Computed values

A neutral sulfur monovacancy (V_S) in AgAsS in Pnma (48-atom cell) was studied in SOGGA11-X, where its calculated widest gap near the Fermi level equals 2.807 eV and its calculated gap between filled and empty levels equals 2.807 eV. BeCd4Te5 in Imm2 was studied in evGW0@r2SCAN, where its calculated widest gap near the Fermi level equals 1.911 eV and its calculated gap between filled and empty levels equals 1.911 eV. Within HSE06, O substituting for F (site 2 of 5) in CsBC2F8 in P21/m (1 in 16) is found to have a calculated widest gap near the Fermi level of 4.677 eV, a calculated gap between filled and empty levels of 2.921 eV, a net spin moment of the cell of 1 μB and a largest spin moment on one atom of 0.344 μB. BaBr2F8 in I-4 was studied in HSE06, where its calculated widest gap near the Fermi level equals 5.228 eV and its calculated gap between filled and empty levels equals 5.228 eV. Within PBEsol+D3(BJ), bismuth substituting for antimony (Bi_Sb) in RbKNaSb in P-3m1 (1 in 8) is found to have a calculated widest gap near the Fermi level of 0.259 eV and a calculated gap between filled and empty levels of 0.259 eV. Arsenic substituting for selenium (As_Se) (next to 3 K, 2 Sr and 1 Th) in K2SrThSe4 in P2/m (1 in 16) was studied in r2SCAN+D4, where its calculated widest gap near the Fermi level equals 1.146 eV and its calculated gap between filled and empty levels equals 0.575 eV. Within HSE06, sodium substituting for calcium (Na_Ca) (11-fold site) in Ca3SiO in Imma (1 in 18) is found to have a calculated widest gap near the Fermi level of 0.467 eV and a calculated gap between filled and empty levels of 0.000 eV. When undoped Ca3SiO (Imma) is measured, the band gap is 0.87 eV (powder, diffuse reflectance). Silver substituting for cadmium (Ag_Cd) in CdZn2Se3 in I-4m2 (1 in 5) was studied in HSE06, where its calculated widest gap near the Fermi level equals 1.746 eV and its calculated gap between filled and empty levels equals 0.000 eV. Within ωB97X, gold substituting for copper (Au_Cu) in Cu2CdGeTe4 in I-42m (25% Au) (remark: doubtful) is found to have a calculated widest gap near the Fermi level of 4.451 eV. Within HSE06, niobium substituting for silicon (Nb_Si) in stannite-type Cu2ZnSiTe4 (1 in 4) is found to have a calculated widest gap near the Fermi level of 0.804 eV, a calculated gap between filled and empty levels of 0.804 eV, a net spin moment of the cell of 1 μB and a largest spin moment on one atom of 0.844 μB. When undoped Cu2ZnSiTe4 (stannite, I-42m) is measured, the band gap is 1.47 eV (300 K, direct). Cd substituting for Mn in Cs2MnF5 in P4/mmm (1 in 4) was studied in MS1 (remark: not the ground state), where its calculated widest gap near the Fermi level equals 0.867 eV and its calculated gap between filled and empty levels equals 0.867 eV. A neutral Ca-on-Ba antisite in BaCaSn2O6 in Pmn21 (40-atom cell) was studied in evGW@r2SCAN, where its calculated widest gap near the Fermi level equals 3.962 eV and its calculated gap between filled and empty levels equals 3.962 eV. Within DD-RSH-CAM, aluminum substituting for boron (Al_B) (site 1 of 2) in ZnB4O7 in Cmcm (1 in 16) is found to have a calculated widest gap near the Fermi level of 9.598 eV and a calculated gap between filled and empty levels of 9.598 eV. Within HSE06, a neutral oxygen monovacancy (V_O) (next to 2 Mg) in MgAc2O4 in I4/mmm (35-atom cell) is found to have a calculated widest gap near the Fermi level of 2.991 eV and a calculated gap between filled and empty levels of 1.021 eV. ZrSnS2Se2 in P-3m1 was studied in HSE06+D3(BJ), where its calculated widest gap near the Fermi level equals 0.811 eV and its calculated gap between filled and empty levels equals 0.811 eV. Within HSE06, ScAgP2O7 in C2 is found to have a calculated widest gap near the Fermi level of 4.875 eV and a calculated gap between filled and empty levels of 4.875 eV. A neutral S vacancy (site 2 of 3) in a sheet of Pt4S3Se5 (36-atom cell) was studied in HISS, where its calculated widest gap near the Fermi level equals 1.073 eV and its calculated gap between filled and empty levels equals 1.073 eV. Within HSE06, chalcopyrite AgGaSe2 is found to have a calculated widest gap near the Fermi level of 1.411 eV and a calculated gap between filled and empty levels of 1.411 eV. In experiments on it, the band gap is 1.7 eV (optical absorption edge). Mg3Ga2Si3N8 in P-4 was studied in GGA-PBEsol, where its calculated widest gap near the Fermi level equals 2.864 eV and its calculated gap between filled and empty levels equals 2.864 eV. Silicon substituting for bismuth (Si_Bi) in LaBiAl2O6 in Imm2 (1 in 4) was studied in BEEF-vdW, where its calculated widest gap near the Fermi level equals 1.834 eV and its calculated gap between filled and empty levels equals 1.154 eV. Within HSE06, In2Al3P5 in C2 is found to have a calculated widest gap near the Fermi level of 2.374 eV and a calculated gap between filled and empty levels of 2.374 eV. Within HSE06, a neutral Cs-on-Ag antisite in Cs2AgAs in Cmcm (32-atom cell) is found to have a calculated widest gap near the Fermi level of 1.287 eV and a calculated gap between filled and empty levels of 1.287 eV. Within Hartree-Fock, In2Ga2Se3Te in P3m1 is found to have a calculated widest gap near the Fermi level of 6.661 eV and a calculated gap between filled and empty levels of 6.661 eV. A neutral O vacancy in Ba3SeO6 in R-3 (30-atom cell) was studied in DD-RSH-CAM, where its calculated widest gap near the Fermi level equals 4.324 eV and its calculated gap between filled and empty levels equals 4.324 eV.